DFT results

According to PBE, ScYAl$_2$O$_6$ in P$\bar{3}$m1 has a mass density of 4.170 g/cc, a ⟨d$_{NN}$⟩ of 1.937 Å, an a-axis lattice constant of 3.359 Å, a c-axis lattice parameter of 11.56 Å and a ⟨d$_{NN}$⟩ (Y site, 6-fold coordination) of 2.237 Å. According to LDA, Pb2ZrSnO6 in R3m (-0.8% biaxial strain in the (0001) plane) has an a-axis lattice constant of 5.729 Å, a c-axis lattice parameter of 14.46 Å, a mass density of 8.734 g/cc, a ⟨d$_{NN}$⟩ of 2.101 Å, a smallest first-neighbour distance of lead of 2.431 Å and a longest Pb bond length in the first coordination shell of 2.473 Å. According to MACE-MPA-0 (machine-learned potential), Na$_2$SeO in P31m (remark: without LO-TO splitting) has a highest-frequency Γ mode without LO–TO splitting of 508 cm⁻¹. At the LDA (VWN) level, FeNbTe$_2$Se$_2$ in P$\bar{6}$m2 shows a calculated energy band gap of 0.00 eV. At the HSE03 level, TiAgAl in P3m1 (cell parameters taken from TiCuAl) shows a calculated energy band gap of 0.00 eV. At the PBEsol level, CoNi3Ge2Si2 in P4mm (-1.6% uniaxial strain along [001]) shows a D(E) averaged from about 0.2 eV below to about 0.2 eV above E$_F$ of 0.227 states/eV per atom, an E(ε) − E(0) of 3.026 meV atom⁻¹ and a uniaxial stress (tension positive) of -5.050 GPa. At the PET-MAD-S 1.6 (machine-learned potential) level, Au$_2$In$_6$Sn in P$\bar{3}$m1 (ordering with P3m1 symmetry, 17% of pairs unlike) shows an average volume per atom of 25.7 Å3/atom. At the PBEsol level, spinel CuRh$_2$Se$_4$ ((110)-plane biaxial strain: +0.5%) shows an average volume per atom of 19.2 Å3/atom. At the PBEsol level, PbGeTi$_2$O$_6$ in P4/mmm (5 GPa) shows an a-axis lattice constant of 3.851 Å, a c-axis lattice parameter of 7.691 Å, a mass density of 6.866 g/cc, a ⟨d$_{NN}$⟩ of 2.071 Å, a smallest first-neighbour distance of lead of 2.723 Å and a longest Pb bond length in the first coordination shell of 2.770 Å. At the HSE06@PBE level, GaAlN2 in P3m1 shows a calculated energy band gap of 3.72 eV. According to HSE06@PBE, BaPbAsBr in Pmm2 has a calculated energy band gap of 0.68 eV. At the r2SCAN level, wurtzite zinc monoselenide in P6$_3$mc shows an average volume per atom of 22.7 Å3/atom. Measurements on it find a volume of 22.39 Å³/atom (diffraction).